Calculated properties

Crystal & Space group & Case & measured & Method & Remark & Result \\
\hline
cubic BAs & F-43m & - & highest zone-centre phonon 698 cm⁻¹ (zinc blende, single crystal, 294 K, Raman spectroscopy) & HSEsol & without LO-TO splitting & highest-frequency Γ mode without LO–TO splitting 726 cm-1 \\
chalcopyrite cadmium germanium arsenide & - & - & C33 83.4 GPa (tetragonal, single crystal, 298 K), C44 43.2 GPa (single crystal), C66 40.8 GPa (chalcopyrite, single crystal, 290 K, ultrasonic wave velocity) & r2SCAN+D3 & - & elastic stiffness constant C$_{33}$ 83.6 GPa; elastic stiffness constant C$_{44}$ 43.1 GPa; elastic stiffness constant C$_{66}$ 40.5 GPa \\
hcp Tm & P63/mmc & - & C33 81.5 GPa (ultrasonic velocities at room temperature), C44 28.2 GPa (ultrasonic velocities at room temperature) & HSE06 & perhaps far from converged in the k-mesh & elastic stiffness constant C$_{33}$ 101 GPa; elastic stiffness constant C$_{44}$ 35.6 GPa; elastic stiffness constant C$_{66}$ 31.9 GPa \\
Ti5Si3 & P63/mcm & - & bulk modulus 140 GPa (single crystal, Hill average of elastic constants measured by resonance) & MS2 & - & bulk modulus B$_{0}$ 151 GPa \\
euclase (AlBeHO$_{5}$Si) & - & - & c = 4.633 Å (euclase, monoclinic, single crystal, 300 K, P21/a setting, single-crystal XRD, on the paper's own axes) & vdW-DF2 & - & a-axis length 4.718 Å; b-axis length 14.607 Å; lattice constant c 4.864 Å; beta 100.49 degrees \\
magnesium bromide (MgBr$_{2}$) & No. 164 & - & band gap 8.2 eV & HSE06 & - & calculated E$_{g}$^dir 5.76 eV \\
yttrium indium oxide (YInO$_{3}$) & No. 185 & - & - & HSEsol & - & electronic dielectric constant 3.82 \\
Ba$_{2}$CuO$_{6}$Te & No. 12 & - & Ba2CuO6Te (I4/m): volume 13.50 Å³/atom (diffraction) & PBE+D3 & - & cell volume per atom 14.5 Å^3/atom \\
rock salt zirconium monocarbide & - & - & a = 4.699 Å (polycrystal, 11.7 wt% C including 0.18 free carbon) & BLYP & - & a-axis length 4.761 Å \\
NiO & Fm-3m & - & zone-centre TO phonon 400 cm⁻¹ (298 K, green NiO, infrared) & LAK & - & TO phonon wavenumber at the Brillouin zone centre 366 cm-1 \\
kesterite CZGS & No. 82 & - & band gap 2.25 eV (single crystal, spectroscopic ellipsometry at room temperature) & LAK & - & calculated band-gap energy 1.11 eV \\
wurtzite-derived zinc silicon nitride & - & on the r2SCAN structure & - & LC-ωPBE & - & calculated E$_{g}$^dir 10.69 eV \\
half-Heusler yttrium platinum antimonide & - & on the r2SCAN structure & band gap 0.16 eV (high-temperature resistivity) & HSE06 & - & calculated E$_{g}$^dir 0.79 eV \\
Mn$_{2}$Ta Laves phase & - & - & a = 4.864, c = 7.943 Å (C14) & rev-vdW-DF2 & - & a-axis length 4.773 Å; lattice constant c 7.863 Å \\
CdSb-type zinc monoantimonide & - & - & a = 6.162 Å (orthorhombic ZnSb, single crystal, 9 K, single-crystal XRD, on the paper's own axes) & vdW-DF-cx & - & a-axis length 6.184 Å; b-axis length 7.695 Å; lattice constant c 8.063 Å \\
zinc blende boron phosphide & No. 216 & - & volume 11.77 Å³/atom (diffraction) & HSE06 & - & cell volume per atom 11.6 Å^3/atom \\
pyrochlore yttrium dititanate & - & - & C11 329.5 GPa (single crystal, resonant ultrasound spectroscopy) & PBE0 & - & shear modulus of a randomly oriented polycrystal 113 GPa; E$_{iso}$ 288 GPa; isotropic Poisson ratio ν 0.269; elastic stiffness constant C$_{11}$ 372 GPa; elastic stiffness constant C$_{12}$ 126 GPa; elastic stiffness constant C$_{13}$ 126 GPa \\
Td-tungsten telluride & - & - & formation enthalpy -38 kJ/mol (single crystal, 298.15 K, fluorine combustion calorimetry) & PBEsol & - & enthalpy of formation -0.11 eV per atom \\
gadolinium hexaboride (GdB$_{6}$) & No. 221 & - & bulk modulus 190 GPa (single crystal, 298 K, X-ray compression) & r2SCAN0 & - & bulk modulus B$_{0}$ 186 GPa \\
Ba$_{4}$Ga$_{4}$Se$_{12}$Sn & No. 114 & - & - & vdW-DF2 & - & enthalpy of formation -1.22 eV per atom \\
LiGdF4 & I41/a & - & - & r2SCANh & - & calculated E$_{g}$^dir 9.00 eV \\
orthorhombic SiP & Cmc21 & on the r2SCAN+rVV10 structure & band gap 1.71 eV & B3LYP & it relaxed far from the starting structure & calculated band-gap energy 2.43 eV \\
Cs$_{2}$P$_{2}$Se$_{6}$Sn & No. 14 & - & band gap 2.06 eV (monoclinic) & HSE06, corrected for spin-orbit coupling & - & calculated band-gap energy 2.81 eV \\
trirutile cobalt tantalate & - & - & band gap 3.22 eV (trirutile, powder, UV-Vis diffuse reflectance) & PBE0 & - & calculated E$_{g}$^dir 4.77 eV \\